1. CaMg<sub>2</sub>Bi<sub>2</sub> [P-3m1, trigonal]: LDA lattice constant a 4.678 Å, lattice constant c 7.487 Å [measured: a = 4.73, c = 7.68 Å (Al2CaSi2 type, X-ray diffraction)]
2. C15 ZrCr2 [Fd-3m]: r2SCAN+D4 (remark: in the listed cell's axes, as a mean over any domains of the calculated I4_1/amd structure) elastic constant C11 151 GPa, elastic constant C12 33.6 GPa, elastic constant C13 33.6 GPa, elastic constant C33 151 GPa, elastic constant C44 59.0 GPa, elastic constant C66 59.0 GPa
3. Ti<sub>5</sub>Ge<sub>3</sub> [P6<sub>3</sub>/mcm, hexagonal]: MACE-MPA-0 (a learned potential that was trained on PBE), at its own relaxed structure and not DFT's volume 16.2 Å³ per atom [measured: volume 16.06 Å³/atom (diffraction)]
4. Li<sub>2</sub>O [Fm-3m, cubic], on the r2SCAN structure: AFQMC (remark: in a supercell of 12 atoms, carried to the infinite crystal by the RPA) volume 8.1 Å³ per atom [measured: volume 8.18 Å³/atom (diffraction)]
5. BaFeF<sub>4</sub> [Cmc2<sub>1</sub>, orthorhombic]: r2SCAN spin moment of Fe 3.36 μB [measured: ordered moment 4.1 μB (for Fe, 4.2 K)]
6. Ni₂TmB₂C [I4/mmm, No. 139]: revTPSS longitudinal speed of sound 6.07 km/s, transverse speed of sound 3.08 km/s, Debye temperature 464 K [measured: Ni2TmB2C (phase not stated): Debye temperature 320 K (1.5 to 400 K, calorimetric, specific heat)]
7. zincblende InAs: BLYP lattice constant a 6.315 Å [measured: a = 6.059 Å (zincblende)]
8. CuV<sub>2</sub>S<sub>4</sub> [Fd-3m, cubic]: revTPSS (remark: in its own antiferromagnetic order) net magnetic moment 0.00 μB per atom
9. YCu2 [Imma]: MACE-MPA-0 (a learned potential that was trained on PBE), at its own relaxed structure and not DFT's volume 18.2 Å³ per atom [measured: volume 18.07 Å³/atom (diffraction)]
10. K3GdF6 [P21/c]: B3LYP lattice constant a 6.421 Å, lattice constant b 6.681 Å, lattice constant c 11.123 Å, cell angle β 123.96 degrees [measured: a = 6.376, b = 6.592 Å (single crystal, single-crystal X-ray diffraction, on the paper's own axes)]
11. Sb2O3 [Fd-3m]: PBE+D3 lattice constant a 11.113 Å [measured: a = 11.16 Å (D6_1 (cubic), diffraction)]
12. Heusler Co2FeGe [Fm-3m]: AM05 spin moment of Co 1.31 μB, spin moment of Fe 2.74 μB [measured: ordered moment 2.56 μB (for Fe, 5 K, powder neutron diffraction)]
13. Zr2Co [I4/mcm]: optB86b-vdW lattice constant a 6.287 Å, lattice constant c 5.452 Å [measured: a = 6.36, c = 5.509 Å (polycrystal, powder XRD)]
14. CoBr<sub>2</sub> [P-3m1, trigonal]: optB88-vdW volume 24.1 Å³ per atom
15. cubic Rb<sub>2</sub>SnBr<sub>6</sub>: RPBE volume 42.5 Å³ per atom
16. Sb<sub>2</sub>O<sub>5</sub> [C2/c, monoclinic]: PBE0 volume 11.5 Å³ per atom [measured: volume 11.37 Å³/atom (diffraction)]